Calculated properties

According to PBEsol, trigonal Ge7C in P3m1, no. 156 has a cell volume per atom of 20.0 Å^3/atom.
At the SevenNet-l3i5 (machine-learned potential) level, monoclinic ordered In0.5Ga0.5P0.5As0.5 in Cm, no. 8 shows a cell volume per atom of 25.0 Å^3/atom.
According to PBEsol, orthorhombic PtAgRhAl in Pmmm, no. 47 has a cell volume per atom of 14.6 Å^3/atom.
According to PBEsol, cubic ordered SrHf0.5Zr0.5O3 in Fm-3m, no. 225 has a cell volume per atom of 13.9 Å^3/atom.
At the LAK level, hexagonal WAl5 in P6_322, no. 182 shows a cell volume per atom of 15.1 Å^3/atom.
According to AM05, CsCl-type AlRu has a cell volume per atom of 13.2 Å^3/atom. Experiment gives AlRu (Pm-3m) a volume of 13.39 Å³/atom (diffraction).
At the PBE level, MgGeO2 in C2/m shows a cell volume per atom of 12.7 Å^3/atom.
According to EAM (force field), orthorhombic CoCu3 in Cmmm, no. 65 has a cell volume per atom of 11.6 Å^3/atom.
At the r2SCAN+rVV10 level, monoclinic SnReSe2Te2 in Pm, no. 6 (at 1.5 GPa) shows a cell volume per atom of 24.8 Å^3/atom.
According to PBE, tetragonal Sr4Bi2O in I4/mmm, no. 139 has a cell volume per atom of 32.3 Å^3/atom.
At the PBEsol level, tetragonal EuSi3 in P4/mmm, no. 123 shows a cell volume per atom of 17.2 Å^3/atom.
At the PBE level, orthorhombic Lu3Ni2Ge2 in Pbcm, no. 57 shows a cell volume per atom of 18.5 Å^3/atom.